DFT results

- RhSbTeO₆ (space group #4): r²SCAN+rVV10 volume 12.0 A^3/atom
- MgSiO3 (space group Pnma): r²SCAN volume 8.6 A^3/atom; vs expt.: volume 8.12 Å³/atom (diffraction)
- MnGa₃As₄ (space group #215): r²SCAN volume 22.9 A^3/atom
- CoRhBi (space group #194): r²SCAN+rVV10 volume 15.7 A^3/atom
- CaSiAs2S6 (space group P-1), no spin: r²SCAN volume 25.9 A^3/atom
- BaCrRuH₇ (space group #131): r²SCAN volume 11.2 A^3/atom
- Ag₂InI₅ (space group #5): r²SCAN volume 40.5 A^3/atom
- ScW₂N₅ (space group #15): r²SCAN volume 11.9 A^3/atom
- RhNbF₈ (space group #2): r²SCAN+rVV10 volume 13.6 A^3/atom
- SrCeMnCrO6 (space group P21): r²SCAN+U volume 11.6 A^3/atom
- TcCCl₇ (space group #38): r²SCAN+rVV10 volume 28.5 A^3/atom
- Cu2MgIn2S5 (space group Cm): r²SCAN volume 21.5 A^3/atom
- Sc₇Pd₃H₈ (space group #186): r²SCAN volume 12.5 A^3/atom
- Mg4HfN4 (space group Pnnm): r²SCAN+rVV10 volume 13.0 A^3/atom
- Co₂MnO₃ (space group #44): r²SCAN+U volume 12.3 A^3/atom
- Ta2O2N (space group P3): r²SCAN volume 11.5 A^3/atom
- Mn₂NF (space group #164): r²SCAN volume 13.3 A^3/atom
- AsSeS (space group #12): optB86b-vdW volume 22.4 A^3/atom
- Sc₃Sn₄B (space group #2): r²SCAN volume 20.8 A^3/atom
- GeMo₂N₄ (space group #62): r²SCAN volume 10.8 A^3/atom
- lanthanum iron oxide perovskite (space group #62): HSE06 volume 12.1 A^3/atom; vs expt.: volume 12.11 Å³/atom (diffraction)
- LuV2O6 (space group P-1): r²SCAN+U volume 11.7 A^3/atom
- nickel ditelluride (space group #227): r²SCAN+rVV10 volume 24.2 A^3/atom; vs expt.: NiTe2 (P-3m1): volume 22.94 Å³/atom (diffraction)
- Co₆CuP₄ (space group #187): r²SCAN volume 10.9 A^3/atom